SevenNet-l3i5 (machine-learned potential) gives tetragonal Li₄WO₅ (#79) a volume of 9.3 Å³/atom. MACE-MPA-0 (machine-learned potential) gives orthorhombic LiCu₂TaSeS₃ (#46) a volume of 24.3 Å³/atom. PET-OMat-S+D3(BJ) (machine-learned potential) gives tetragonal Sr₄Hf₃O₁₀ (#139) (at 15 GPa) a volume of 13.3 Å³/atom. HSE06+D3 gives epsilon-indium monoselenide (#187) (+2.4% uniaxial strain along [11-20]) a volume of 30.4 Å³/atom. PET-MAD-S 1.6+D3(BJ) (machine-learned potential) predicts that C30H12O4 (P-1) (at 8 GPa) has a volume of 7.5 Å³/atom. Experimentally, C30H12O4 (P-1) at ambient pressure has a volume of 9.64 Å³/atom (100 K, diffraction). DFT-r2SCAN gives Hf2GeSiO8 (I-4) a volume of 9.9 Å³/atom. DFT-HSE06 predicts that hexagonal Mn₃ZnC₂ (#194) (spins ferromagnetic) (remark: doubtful) has a volume of 11.0 Å³/atom. DFT-HSE06 gives tetragonal Cs₂NiBrCl₅ (#107) (+1.2% biaxial strain in the (001) plane) a volume of 32.2 Å³/atom. DFT-PBEsol gives monoclinic Mn₄Pd₈MgZnBi₂ (#12) a volume of 15.9 Å³/atom. DFT (LDA) gives tetragonal MgTi₂Ga (#119) a volume of 16.2 Å³/atom. rev-vdW-DF2 predicts that monoclinic germanium disulfide (GeS₂) (#14) has a volume of 24.0 Å³/atom. Experimentally, GeS2 (I-42d) has a volume of 22.88 Å³/atom (diffraction). r²SCAN+SOC predicts that rhombohedral Zr₂GaB (#166) (-1% biaxial strain in the (11-20) plane) has a volume of 17.5 Å³/atom.